When AuZn3 (Pm-3m) is calculated with PET-OMAD-S (machine-learned potential) (remark: without LO-TO splitting), the ω_max(Γ) is 185 cm^-1.

When SnC₃ (P-4m2) is calculated with GW (G0W0@PBE), the calculated smallest valence-to-conduction band gap at the same k-point is 1.207 eV.

When HfTi2VO8 (Imm2) is calculated with MACE-MPA-0 (machine-learned potential) (remark: without LO-TO splitting), the ω_max(Γ) is 754 cm^-1.

We ran LAK on TaNbRu2 (P4/mmm) (-3.6% biaxial strain in the (001) plane) and found that its average volume per atom is 16.1 Å3/atom.

When Li2ZnNbO4 (P-6m2) is calculated with DFT-PBE, the enthalpy of formation is -2.04 eV atom⁻¹.

When MgSiO₃ (magnesium metasilicate) (C2/m) is calculated with r²SCAN+D3(BJ) (remark: doubtful: it includes the strain energy of another functional's geometry), the enthalpy of formation is -3.11 eV atom⁻¹. As measured, MgSiO3 (enstatite, Pbca) has a formation enthalpy of -1545.6 kJ/mol (298.15 K).

We ran DFT-PBEsol on CoNi₃Ge₂Si₂ (Pm) ((001) biaxial strain, ε = +1.5%) and found that its maximum first-shell bond length around cobalt is 2.902 Å and its relative change in the (001) interplanar spacing is -1.442 %.

When Ni2P (P-62m) is calculated with PW91, the average volume per atom is 11.3 Å3/atom. Measurements on it find a volume of 11.17 Å³/atom (diffraction).